DFT results

compound	space group	system	experiment	theory	remark	result
WP2	Cmc21	(010) surface, 22.3 Å film	-	BLYP	-	surface energy σ 0.96 J/m2
WMo3Te8	No. 187	-	-	DFT-HSE06	-	theoretical largest Eg near the Fermi energy 1.142 eV; theoretical energy of the lowest unoccupied state relative to the highest occupied state 1.142 eV
TiPtSi2	No. 6	gold incorporated on the platinum sublattice (site 2 of 4), substituted fraction x = 1/8	-	DFT-PBE	-	D(E) averaged from about 0.4 eV below to about 0.4 eV above EF 0.575 states/eV per atom
GaInN2 (11-20)	No. 166	slab thickness = 7.9 Å	In0.5Ga0.5N (alloy, wurtzite, P63mc): band gap 1.75 eV (film, 295 K, optical absorption)	DFT-PBE	-	theoretical band gap 0.00 eV
chalcopyrite BeSnAs2 (110)	-	slab thickness = 7.9 Å	-	PBEsol+D3(BJ)	doubtful: it includes the strain energy of another functional's geometry	surface energy σ 1.11 J/m2
GeSi5N8	Pm	neutral N vacancy (site 1 of 8), 28-atom cell	-	LAK	-	total spin moment ms of the cell 1 μB; largest atomic spin magnetic moment 0.245 μB
CdHgZnTe3 (100)	No. 44	slab thickness = 9.0 Å	-	DFT-PBEsol	-	electron affinity (EA) 3.97 eV
anti-Ruddlesden-Popper Sr4Sb2O	I4/mmm	(100) surface, 7.4 Å film	-	MACE-MPA-0 (machine-learned potential)	-	surface energy σ 0.66 J/m2
LiCu2Cd (10-10)	No. 194	slab thickness = 3.7 Å	-	PET-MAD-S 1.6 (machine-learned potential)	-	surface energy σ 1.33 J/m2
CsKH2F4	No. 97	-	-	PET-MAD-S 1.6+D3(BJ) (machine-learned potential)	-	atomic volume 15.9 Å3/atom
Zn9Te8Cl	Cm	middle pair	-	DFT-PBE	-	theoretical largest Eg near the Fermi energy 1.348 eV; theoretical energy of the lowest unoccupied state relative to the highest occupied state 0.000 eV
orthorhombic PdGe (001)	-	slab thickness = 6.3 Å	-	DFT-PBEsol	-	work function φ 4.42 eV
HZn2PO5	P-1	-	volume 10.82 Å³/atom (diffraction)	DFT-PBE	-	atomic volume 11.0 Å3/atom
MgAgN	No. 62	-	-	PET-OMAD-S (machine-learned potential)	-	bulk modulus B0 118 GPa
Sn3GeS2Se6	-	sheet	-	DFT-PBE	doubtful: it includes the strain energy of another functional's geometry	ΔE_mix vs. isostructural 2D Sn2SSe3 and 2D Ge2SSe3 10.40 meV/atom
Nb4CN2	I-4m2	-	-	PET-OMat-S (machine-learned potential)	-	shear modulus (VRH average) 133.5 GPa; Young's modulus (Voigt–Reuss–Hill average) 339.9 GPa; elastic stiffness coefficient c11 533.5 GPa; elastic stiffness coefficient c12 105.3 GPa; elastic stiffness coefficient c13 123.9 GPa; elastic stiffness coefficient c33 470.3 GPa
Ba2WTeO8	I-4	-	-	revPBE	doubtful: it includes the strain energy of another functional's geometry	formation energy from the elements -2.05 eV per atom
alpha-Si3N4	No. 159	aluminum incorporated on the silicon sublattice (site 1 of 2), substituted fraction x = 1/12	-	DFT (LDA)	doubtful: it includes the strain energy of another functional's geometry	substitutional energy 1.71 eV
CaHfS3	No. 62	-	-	MACE-MPA-0 (machine-learned potential)	-	formation energy from the elements -1.76 eV per atom
In (001)	No. 139	slab thickness = 4.6 Å	In (I4/mmm): mean surface energy 0.674 J/m² (high temperature, near melting point)	CHGNet 0.3.0 (machine-learned potential)	-	surface energy σ 0.11 J/m2
AlAs	-	-	-	PBEsol+D3(BJ)	-	maximum zone-centre phonon frequency ω_max of the modelled cell 395.1 cm⁻¹
MnNiAl2 (110)	No. 123	slab thickness = 5.9 Å	-	rev-vdW-DF2	-	net spin moment 0.59 μ_B/atom
NbMoC2	No. 164	tantalum incorporated on the niobium sublattice, 11.1% Ta substitution	-	DFT-r2SCAN	-	D(E) averaged from about 0.4 eV below to about 0.4 eV above EF 0.585 states/eV per atom
MnWO4 (001)	No. 13	slab thickness = 5.0 Å	-	DFT-PBEsol	-	electron affinity (EA) 4.18 eV